CdCrMnO4 (C2/c) (+3.6% [100]/[010] shear strain) was studied in PET-OMat-S (machine-learned potential), where its elastic strain energy equals 3.840 meV atom⁻¹ and its stress in shear equals 2.801 GPa.

HfSnCl8 (P2) was studied in LDA, where its calculated band-gap energy equals 2.3 eV.

MgZn4O5 (Cm) (-3.6% biaxial strain in the (100) plane, other dimensions held) was studied in GGA-PBE, where its conduction-band effective mass equals 0.21 m0.

Within GGA-PBEsol, H2HgSiO4 (Pmc2_1) is found to have a hole effective mass mh* harmonically averaged over directions of 1.431 m0.

Within SCAN, MnTe (manganese(II) telluride) (P6_3/mmc) (at 2 gigapascals) is found to have a net magnetization of 0.0 μB per atom.

NbWTi2O8 (Immm) (uniaxially strained by +4.5% along [100]) was studied in vdW-DF-cx, where its DOS near EF (about ±0.4 eV) equals 0.619 states/eV per atom, its elastic strain energy equals 17.73 meV atom⁻¹ and its uniaxial stress (+ tensile, − compressive) equals 10.88 GPa.

Bi2RuAlO6 (Fm-3m) was studied in PET-OMat-S (machine-learned potential), where its lowest optical-branch frequency at the BZ center (negative for an imaginary mode) equals -255.5 cm^-1.

Pb2Ge2SeTe3 (Pmmm) was studied in GGA-PBE, where its atomic volume equals 31 A^3/atom.

Within vdW-DF2, NiSi (nickel monosilicide) (Fm-3m) is found to have an atomic volume of 15 A^3/atom. Experiment gives NiSi (Pnma) a volume of 12.15 Å³/atom (diffraction).

Within GGA-PBEsol, Fe2RuNi (P2/m) (keeping the Fe2CoNi lattice) is found to have a ⟨dNN⟩ of 2.459 angstrom and an avg. NN distance at the Ru site (12 neighbors) of 2.477 angstrom.

SnGeS2 (Pmn21) (at 4 GPa) was studied in rVV10, where its lattice parameter a equals 3.851 angstrom, its unit-cell parameter b equals 10.76 angstrom, its lattice parameter c equals 4.218 angstrom, its calculated density equals 4.856 g/cc, its ⟨dNN⟩ equals 2.562 angstrom and its shortest S–neighbor distance in the first coordination shell equals 2.454 angstrom.

tetragonal lead titanium oxide was studied in revPBE, where its atomic volume equals 15 A^3/atom. In experiments on PbTiO3 (P4mm), the volume is 12.67 Å³/atom (158 K, diffraction).